PBEsol run on B2Al4P5As (P3m1, trigonal), (0001) in-plane biaxial strain of +0.75% finished: calculated smallest direct gap = 0.599 eV
MS-B86bl run on ZrNbTiN3 (P6322, hexagonal) finished: density of states within about 0.4 eV of the Fermi level = 0.523 states/eV per atom
PBEsol run on Ge2SnS4 (C2/m, monoclinic) finished: elastic Debye temperature = 220.8 K
r2SCAN run on Y2Sc2InN5 (Immm, orthorhombic) finished: hole mass (harmonic mean over directions) = 0.443 m_e
mBJ run on ScSb2O4Cl (P4/mmm, tetragonal) finished: mean electron mass = 0.33 m_e
Stillinger-Weber (force field) run on Zn4SeS2Te (Cm, monoclinic), +2.4% strain applied along the [100] axis finished: energy relative to the unstrained cell = 3.681 meV/atom, uniaxial stress, positive in tension = 2.157 GPa
HSE06 run on YSc2AlN4 (Cmmm, orthorhombic), +3.6% equibiaxial strain in (010), other strain components zero finished: calculated band gap = 1.37 eV
PET-OMat-S (machine-learned potential) run on LiBeP (P-6m2, hexagonal) (remark: doubtful: it relaxed to a cell whose proportions differ from the given one's by over 8%) finished: energy of formation = 0.20 eV/atom
PET-OMat-S (machine-learned potential) run on hexagonal chromium disilicide, 5 GPa finished: volume = 11.6 Å³/atom; vs lab value: CrSi2 (P6422) at ambient pressure: volume 12.02 Å³/atom (diffraction)
PBEsol run on Sr3GaO (Pm-3m) finished: volume = 26.2 Å³/atom
PBEsol run on Y4ZnGa3 (P4/mmm, tetragonal) finished: volume = 21.9 Å³/atom
r2SCAN run on Zr2RuIn (P4/mmm, tetragonal) finished: calculated band gap = 0.00 eV
HSE06 run on Ba2CoZnN (P4/mmm) finished: calculated band gap = 0.00 eV
PET-OMat-S (machine-learned potential) run on K2PbI4 (C2/m) finished: volume = 46.3 Å³/atom
r2SCAN+D3(BJ) run on BiOF (P3m1) (remark: without LO-TO splitting) finished: top optical phonon = 370 cm-1
PBEsol run on ScRhCd4 (F-43m) finished: volume = 18.8 Å³/atom